crystal & symmetry & system & experiment & method & remark & highest optical phonon frequency at Γ [cm^-1] \\
\hline
trigonal MgCd$_2$ZnS$_4$ & P3m1 & - & - & SevenNet-l3i5 (machine-learned potential) & without LO-TO splitting & 345 \\
tetragonal Zr$_4$IrCu$_3$ & P4/mmm & - & - & MACE-MPA-0 (machine-learned potential) & without LO-TO splitting & 172 \\
tetragonal RuCo$_2$NiSi$_8$ & P4/mmm & - & - & SevenNet-l3i5 (machine-learned potential) & without LO-TO splitting & 402 \\
rhombohedral Fe$_4$Co$_3$ & R$\bar{3}$m & - & - & MACE-MPA-0 (machine-learned potential) & without LO-TO splitting & 211 \\
ScGaN2 & P3m1 & - & - & MACE-MPA-0 (machine-learned potential) & without LO-TO splitting & 509 \\
nickeline (nickel monoarsenide) & P6$_3$/mmc & (10$\bar{1}$0) plane strained biaxially by +2% & - & PET-OMat-S (machine-learned potential) & without LO-TO splitting & 244 \\
cubic Mg$_3$PCl$_3$ & Pm$\bar{3}$m & - & - & PBEsol & without LO-TO splitting & 337 \\
tetragonal MgMnO$_2$ & P4/mmm & - & - & PET-OMat-S (machine-learned potential) & not the ground state; without LO-TO splitting & 672 \\
monoclinic TiTa$_3$Nb$_2$C$_3$ & Cm & - & - & PET-OMat-S (machine-learned potential) & without LO-TO splitting & 656 \\
HfSSe & P3m1 & +2% uniaxial strain along [11-20], other dimensions held & - & PET-OMAD-S+D3(BJ) (machine-learned potential) & without LO-TO splitting & 301 \\
InN & F-43m & -1% uniaxial strain along [111] & InN (F-43m): highest zone-centre phonon 457 cm⁻¹ (film, Raman scattering) & GFN1-xTB (tight binding) & without LO-TO splitting & 428 \\
1T-TiSe2 & P-3m1 & +1% biaxial strain in the (0001) plane & - & rev-vdW-DF2 & without LO-TO splitting & 292 \\
hexagonal TiS (titanium monosulphide) & P6$_3$/mmc & (0001) plane strained biaxially by +0.75% & - & PBE & without LO-TO splitting & 341 \\
RuNb3O8 & R-3 & - & - & SevenNet-0 (machine-learned potential) & without LO-TO splitting & 516 \\
tetragonal NiAg$_3$ & P4/mmm & -1% [110] uniaxial strain & - & PBEsol & without LO-TO splitting & 223 \\
rhombohedral Tl$_3$SbS$_3$ & R3m & - & highest zone-centre phonon 326 cm⁻¹ (powder, 77 K, infrared absorption) & PBEsol & without LO-TO splitting & 303 \\
tetragonal BaMnGe$_2$ & I4/mmm & - & - & PET-OMat-S (machine-learned potential) & without LO-TO splitting & 275 \\
MnP-type nickel monosilicide & Pnma & - & NiSi (Pnma): highest zone-centre phonon 398 cm⁻¹ (film, Raman scattering at room temperature) & PET-OMAD-S (machine-learned potential) & without LO-TO splitting & 409 \\
monoclinic Si (elemental silicon) & C2/m & (001) plane strained biaxially by -0.8% & unstrained Si (diamond cubic, Fd-3m): highest zone-centre phonon 520 cm⁻¹ (single crystal, micro-Raman) & PBE & without LO-TO splitting & 529 \\
defect chalcopyrite mercury selenogallate & - & - & - & PBE & without LO-TO splitting & 239 \\
rhombohedral HfGe$_4$SiN$_8$ & R3m & - & - & PBEsol & without LO-TO splitting & 951 \\
tetragonal AgO (argentic oxide) & P4$_2$/mmc & - & - & PBEsol & without LO-TO splitting & 477 \\
cubic NiSi$_2$ (nickel disilicide) & Fm$\bar{3}$m & -2.25% strain along the [110] axis, no transverse cell relaxation & - & MACE-MPA-0 (machine-learned potential) & without LO-TO splitting & 292 \\
cooperite (platinous sulfide) & - & (100) plane strained biaxially by +1.5% & - & PBEsol & without LO-TO splitting & 457 \\